Calculated properties

FeYB [P4/nmm]
functional: PBEsol
density of states N(E) averaged over approximately EF ± 0.2 eV: 1.025 states/eV per atom
spin polarisation near the Fermi level: -18.21 %
largest atomic spin magnetic moment: 0.752 μ_B
magnetocrystalline anisotropy per atom (positive favours an easy axis over an easy plane): 0.033 meV/atom
Ku: 0.335 MJ/m³
local orbital moment on the most magnetic species: 0.021 μ_B

LiTiPtGa [F-43m], on the lattice of LiZrPtGa
functional: PBEsol
threshold energy for strong absorption (10 per micrometer): 1.399 eV
R(589 nm): 59.47 %
refractive index n (λ = 589 nm): 2.860
extinction coefficient at 589 nm: 3.651
refractive index n (λ = 193 nm): 1.305
extinction coefficient at 193 nm: 1.992

1:2 ordered perovskite barium magnesium tantalate
functional: LDA
remark: doubtful: it includes the strain energy of another functional's geometry
ΔEf: -3.44 eV/atom

HfO3 [Cmcm], -0.5% equibiaxial strain in (010)
functional: MS0
threshold energy for strong absorption (10 per micrometer): 6.542 eV
R(589 nm): 11.53 %
refractive index n (λ = 589 nm): 2.028
extinction coefficient at 589 nm: 0.000
refractive index n (λ = 193 nm): 2.636
extinction coefficient at 193 nm: 0.121

Al3PtTi2 [R-3m]
functional: WC
density of states N(E) averaged over approximately EF ± 0.2 eV: 0.964 states/eV per atom

CsGeBiCl6 [P312]
functional: HSE06
calculated electronic band gap: 4.01 eV

TiZr4ScGe4 [P4/m]
functional: SevenNet-l3i5 (machine-learned potential)
bulk elastic modulus: 123 GPa

calcite-type indium borate, +2% [1-100] uniaxial strain
functional: r²SCAN
average strain perpendicular to the loading direction: -0.708 %

cesium manganese bromide (CsMnBr3) [Pm-3m]
functional: GAM
remark: doubtful
hole effective mass (harmonic mean over directions): 0.835 mₑ

TiCdK2O4 [I-4]
functional: AM05+U
calculated minimum vertical band gap: 3.443 eV

HfFe2O [Cmmm], spins up-up-down
functional: AM05
calculated electronic band gap: 0.00 eV

Ni4Co3Fe3 [P3m1]
functional: PBEsol
net spin moment: 1.43 Bohr magnetons per atom
measured: Ni4Co3Fe3 (alloy, Fm-3m): saturation moment per atom 1.459 μB (saturation magnetisation from 60-300 K extrapolated to 0 K)

rhombohedral boron nitride
functional: r²SCAN+rVV10
remark: doubtful
unit cell dimension c: 9.759 Å
measured: a = 2.504, c = 10.01 Å (r-BN)

Se2F [C2/m]
functional: GW (G0W0 from r²SCAN)
calculated electronic band gap: 0.76 eV

FeTaTi2 [P4/mmm]
functional: MACE-MPA-0 (machine-learned potential)
G_VRH: 38.70 GPa
E_Hill: 107.2 GPa
elastic stiffness constant C11: 232.8 GPa
elastic stiffness constant C12: 108.6 GPa
elastic stiffness constant C13: 132.3 GPa
elastic stiffness constant C33: 194.4 GPa

C10H6Cl2N2S2 [P-1]
functional: HSE06+D3
calculated minimum vertical band gap: 3.491 eV